Relaxed structures from a DFT study of interstitial Ta in GeAsSe (Pnna)

They can include metastable forms and reference structures, such as a clean host or a free molecule. Learned potentials proposed many of the starting structures, and made any amorphous part.

A periodic cell (As16Ge16Se16Ta, charge +2, net moment 1 μB), relaxed in DD-RSH-CAM:
49
Lattice="10.1717 0 0 0 10.1885 0 0 0 11.9088" pbc="T T T"
Se 7.278 1.988 0.854
Se 0.473 8.514 1.247
Ta 4.953 1.162 1.299
Se 5.242 8.726 1.275
Se 2.288 1.602 1.432
As 8.079 5.866 1.443
As 9.857 4.189 1.513
As 2.95 5.83 1.562
As 4.651 4.071 1.772
Ge 8.651 2.471 2.781
Ge 1.283 10.072 2.814
Ge 9.156 7.575 2.85
Ge 3.986 7.553 3.012
Ge 6.37 10.161 2.984
Ge 6.461 5.035 3.127
Ge 1.231 5.072 3.201
Ge 3.533 2.577 3.361
As 9.748 0.865 4.293
As 8.072 9.195 4.375
Se 7.297 3.35 4.525
As 2.799 9.128 4.48
As 4.558 0.667 4.551
Se 0.291 6.685 4.625
Se 5.551 6.67 4.562
Se 1.976 3.508 4.821
Se 2.901 6.672 7.173
Se 7.962 6.718 7.225
Se 9.698 3.444 7.318
Se 4.708 3.419 7.363
As 2.159 0.937 7.503
As 0.398 9.383 7.46
As 5.545 9.423 7.527
As 7.301 0.971 7.609
Ge 3.79 5.131 8.708
Ge 8.863 5.145 8.72
Ge 1.497 7.657 8.812
Ge 1.035 2.584 8.945
Ge 6.601 7.695 8.906
Ge 6.193 2.628 9.027
Ge 3.799 -0.001 9.087
Ge 8.967 0.011 9.163
As 2.096 4.322 10.31
As 0.371 6.048 10.274
As 5.41 6.074 10.3
As 7.182 4.397 10.388
Se 2.921 8.55 10.507
Se 4.571 1.701 10.632
Se 8.023 8.586 10.587
Se 9.944 1.547 10.654

A periodic cell (As16Ge16Se16Ta, charge +1), relaxed in DD-RSH-CAM with forces of up to 0.23 eV/Å left:
49
Lattice="10.1717 0 0 0 10.1885 0 0 0 11.9088" pbc="T T T"
Se 7.191 2.097 0.985
As 4.79 4.175 1.166
Se 0.373 8.587 1.289
Se 5.195 8.823 1.254
As 2.933 5.804 1.383
As 8.216 5.793 1.425
Ta 4.83 1.235 1.486
Se 2.267 1.565 1.528
As 9.889 4.023 1.603
Ge 8.562 2.436 2.918
Ge 6.372 4.988 2.872
Ge 3.912 7.51 2.866
Ge 9.185 7.498 2.891
Ge 1.232 10.069 2.898
Ge 1.377 4.997 3.117
Ge 6.271 10.101 3.093
Ge 3.89 2.501 3.425
As 9.661 0.803 4.389
Se 5.523 6.623 4.363
As 8.027 9.086 4.408
Se 7.1 3.429 4.503
As 2.697 8.907 4.467
Se 0.381 6.55 4.591
As 4.445 0.408 4.668
Se 2.398 3.636 4.783
Se 9.762 3.534 7.205
Se 7.943 6.806 7.197
Se 3.01 6.715 7.263
Se 4.731 3.463 7.439
As 2.179 0.968 7.518
As 0.429 9.409 7.471
As 7.236 0.981 7.614
As 5.486 9.436 7.58
Ge 8.865 5.185 8.634
Ge 3.827 5.15 8.821
Ge 1.523 7.687 8.838
Ge 1.008 2.636 8.887
Ge 6.587 7.709 8.936
Ge 8.942 0.029 9.123
Ge 6.195 2.627 9.104
Ge 3.778 0.066 9.168
As 0.344 6.072 10.238
As 2.05 4.33 10.324
As 7.282 4.403 10.38
As 5.488 6.063 10.4
Se 9.839 1.651 10.57
Se 2.874 8.614 10.569
Se 8.042 8.621 10.587
Se 4.532 1.775 10.72

A periodic cell (As16Ge16Se16Ta, net moment 1 μB), relaxed in DD-RSH-CAM with forces of up to 0.14 eV/Å left:
49
Lattice="10.1717 0 0 0 10.1885 0 0 0 11.9088" pbc="T T T"
Se 7.355 1.96 0.859
As 4.765 4.265 1.143
Se 0.358 8.565 1.259
Ta 4.965 1.528 1.379
As 8.206 5.788 1.355
As 2.949 5.894 1.412
Se 5.144 9.007 1.372
As 9.947 4.075 1.546
Se 2.206 1.556 1.562
Ge 8.647 2.45 2.833
Ge 6.381 4.981 2.834
Ge 9.075 7.55 2.832
Ge 3.951 7.587 2.909
Ge 1.244 10.023 2.886
Ge 1.381 5.046 3.114
Ge 6.021 0.163 3.305
Ge 3.743 2.218 3.503
As 9.668 0.804 4.334
Se 5.582 6.63 4.34
Se 7.197 3.421 4.432
As 7.945 9.18 4.353
Se 0.266 6.582 4.539
As 2.632 8.86 4.541
Se 2.382 3.682 4.76
As 4.306 0.38 5.087
Se 9.772 3.531 7.211
Se 3.028 6.697 7.276
Se 7.962 6.793 7.259
Se 4.769 3.514 7.373
As 2.139 0.932 7.48
As 0.411 9.352 7.471
As 7.248 0.925 7.575
As 5.526 9.344 7.554
Ge 8.881 5.156 8.668
Ge 3.867 5.137 8.837
Ge 1.026 2.612 8.874
Ge 1.536 7.662 8.851
Ge 6.199 2.602 9.025
Ge 6.597 7.679 9.025
Ge 3.786 0.021 9.08
Ge 8.939 10.187 9.127
As 2.08 4.293 10.321
As 0.374 6.039 10.26
As 7.302 4.315 10.382
Se 9.851 1.64 10.545
As 5.518 5.988 10.475
Se 4.547 1.738 10.602
Se 2.907 8.613 10.551
Se 8.091 8.611 10.644
